According to PBEsol, ZrSnGeSiO8 (No. 2) has an electron effective mass m* of 0.34 m0. At the CHGNet 0.3.0 (machine-learned potential) level, BaLaGaO4 (I4mm) shows an average volume per atom of 14.6 Å³/atom. Experiment gives BaLaGaO4 (P212121) a volume of 15.42 Å³/atom (diffraction). According to PET-OMat-S (machine-learned potential), Ta2NbB2 (P4/mbm) has a single-crystal elastic constant C44 of 169.4 GPa, an ω_max(Γ) of the simulation cell of 612.3 cm-1, a mixing enthalpy with respect to P4/mbm Nb3B2 and P4/mbm Ta3B2 of 5.498 meV atom⁻¹, a VRH Poisson's ratio of 0.241, a polycrystalline longitudinal elastic wave velocity vl of 6.110 km s⁻¹ and an aggregate shear-wave velocity VS of 3.571 km s⁻¹. According to PBE+D3(BJ), MoReS4 (No. 6) has a calculated electronic band gap of 0.00 eV. According to WC, WAl4 (No. 87) has a near-Fermi-level density of states (DOS, window half-width ≈ 0.2 eV) of 0.518 states/eV per atom. At the PBE level, neutral interstitial O (O_{i}) in WTiSi2 (No. 44) (32-atom host supercell, chemical potentials taken from the elemental phases) shows a formation energy of -0.57 eV. At the PBEsol level, indium metal (No. 229) shows a near-Fermi-level density of states (DOS, window half-width ≈ 0.2 eV) of 0.466 states/eV per atom and an average vF of 15.08 10⁵ m/s. At the mBJ level, defect chalcopyrite zinc aluminum selenide shows a calculated widest band gap in the vicinity of the Fermi level of 3.373 eV and a calculated gap between the highest occupied and lowest unoccupied levels of 3.373 eV. When ZnAl2Se4 (I-4) is measured, the band gap is 3.52 eV (13 K, optical energy gap).